Calculated properties

HSE run on CsCl-type AlRh finished: density of states within about 0.2 eV of the Fermi level = 0.169 states/eV per atom, mean Fermi velocity = 7.037 10⁵ m/s
r²SCAN0 run on Al5P3AsSb in R3m finished: calculated band gap = 1.52 eV
BEEF-vdW run on Ti2LaSi2C in P4/mmm finished: density of states within about 0.2 eV of the Fermi level = 0.454 states/eV per atom
HSE run on Al3La2Si in Pmm2 finished: bulk modulus = 74 GPa
PBEsol+DMFT run on Al3PtTi2 in Cmmm finished: calculated band gap = 0.00 eV
r²SCAN run on LaLiNaCsI6 in R3 (remark: doubtful) finished: hole mass (harmonic mean over directions) = 1.558 m_e
r²SCAN+rVV10 run on D019 SnNi3, +1.6% biaxial strain in the (10-10) plane finished: density of states within about 0.2 eV of the Fermi level = 0.600 states/eV per atom, energy relative to the unstrained cell = 6.507 meV/atom, mean in-plane stress, positive in tension = 5.147 GPa
r²SCAN run on zinc-blende BeSe in F-43m, +1.2% biaxial strain in the (111) plane (remark: without LO-TO splitting) finished: top optical phonon = 490 cm-1; vs experiment: BeSe (F-43m): highest zone-centre phonon 501 cm⁻¹ (film, Raman scattering)
HSE run on Pt2TaAg in Pmm2 (remark: doubtful: it includes the strain energy of another functional's geometry) finished: energy of formation = -0.38 eV/atom
sX-LDA run on AlGaPN in Pmm2 finished: calculated band gap = 0.00 eV
SevenNet-0 (machine-learned potential) run on BeCaF4 in I41/a finished: shear modulus (Hill average) = 36.02 GPa, Young's modulus (Hill average) = 93.68 GPa, elastic constant C11 = 133.0 GPa, elastic constant C12 = 58.58 GPa, elastic constant C13 = 53.96 GPa, elastic constant C33 = 109.5 GPa
r²SCAN run on Ca3GaN in Pm-3m finished: lattice constant a = 4.851 Å, density = 2.967 g/cm³, mean distance to the nearest neighbour = 2.626 Å
rVV10 run on IrCrTe in Cmcm, +1.2% shear strain between [010] and [001] finished: density of states within about 0.2 eV of the Fermi level = 0.432 states/eV per atom, energy relative to the unstrained cell = 0.268 meV/atom, shear stress = 0.344 GPa
rigid-ion Morse (force field) run on Cr2Sr3O6 in I4/mmm finished: lowest optical phonon at the zone centre (negative if imaginary) = 72.22 cm⁻¹
r²SCAN run on ZnBeSe2 in I-42d finished: energy relative to the Pmn21 structure = -10.11 meV/atom
PET-OMAD-S+D3(BJ) (machine-learned potential) run on Pt2ZrHfS6Se2 in Cm finished: shear modulus (Hill average) = 35.83 GPa, Young's modulus (Hill average) = 88.71 GPa, highest zone-centre vibration of the computed cell = 333.5 cm⁻¹, energy of mixing from ZrPtS3Se and HfPtS3Se in the P3m1 structure = 0.071 meV/atom, Poisson's ratio (Hill average) = 0.238
HSEsol run on ZnBeS2 in Pmc21 finished: calculated smallest direct gap = 4.441 eV, hole mass (harmonic mean over directions) = 0.567 m_e
TASK run on Ga2AlP2Sb in Cm, +1% biaxial strain in the (100) plane finished: calculated band gap = 1.48 eV
GGA-PBEsol run on PbNiO3 in R-3 finished: calculated smallest direct gap = 0.949 eV
r²SCAN+D3(BJ) run on 1T-TaSe2, +2% uniaxial strain along [1-100], other dimensions held (remark: without LO-TO splitting) finished: top optical phonon = 264 cm-1
r²SCAN run on AuPdO2 in R-3m, on the lattice of PdGaO2 finished: density of states within about 0.2 eV of the Fermi level = 0.760 states/eV per atom, mean Fermi velocity = 3.559 10⁵ m/s, Drude plasma energy (mean over directions) = 5.728 eV, Drude plasma energy (in the basal plane) = 5.202 eV, Drude plasma energy (along c) = 6.657 eV, resistivity times mean free path, ρλ (mean over directions) = 7.499 10⁻¹⁶ Ω m²
HSE run on IrV5 in Cmmm (remark: without LO-TO splitting) finished: top optical phonon = 355 cm-1
rev-vdW-DF2 run on TiAu2Al in P63/mmc finished: density of states within about 0.2 eV of the Fermi level = 0.672 states/eV per atom
LDA run on rutile IrO2 finished: density of states within about 0.4 eV of the Fermi level = 0.446 states/eV per atom